{"compound": "monoclinic AlIn2GaAsP3", "space_group": "Cm", "method": "PET-OMat-S+D3(BJ) (machine-learned potential)", "energy of mixing from AlIn2GaAs4 and AlIn2GaP4 in the P-42m structure [meV/atom]": 4.900}
{"compound": "hexagonal CdTe", "system": "(11-20) surface plane, 11.5 Å thin film", "method": "SCAN", "theoretical smallest direct gap [eV]": 1.803, "measured": "CdTe (wurtzite, P63mc): band gap = 1.53 eV (nanostructure, micro-photoluminescence)"}
{"compound": "orthorhombic Ti2VMoN2", "space_group": "Imm2", "system": "(100) surface plane, 6.0 Å thin film", "method": "DFT (LDA)", "density of states within about 0.2 eV of the Fermi level [states/eV per atom]": 1.047}
{"compound": "rhombohedral W3Re", "space_group": "R-3m", "system": "(0001) surface plane, 5.4 Å thin film", "method": "DFT (r2SCAN)", "density of states within about 0.2 eV of the Fermi level [states/eV per atom]": 0.812}
{"compound": "Sc2Ni2Sn", "space_group": "P4/mbm", "system": "(100) surface, 10.5 Å film", "method": "DFT (r2SCAN)", "density of states within about 0.2 eV of the Fermi level [states/eV per atom]": 0.496}
{"compound": "wurtzite InAs", "system": "(10-10) surface plane, 11.2 Å thin film", "method": "SevenNet-l3i5 (machine-learned potential)", "surface energy [J/m2]": 0.4, "measured": "InAs (F-43m): surface energy = 0.43 J/m² (single crystal, (110) face, indentation)"}
{"compound": "orthorhombic MgYRu", "space_group": "Cmcm", "method": "DFT (PBE)", "density of states within about 0.4 eV of the Fermi level [states/eV per atom]": 0.922}
{"compound": "rhombohedral AgSnSe2", "space_group": "R-3m", "system": "neutral Se(Sn), simulation box of 28 atoms", "method": "DFT (PBE)", "mean outward shift of the defect site's first shell of neighbours [Å]": -0.065, "largest shift of a host atom [Å]": 0.147}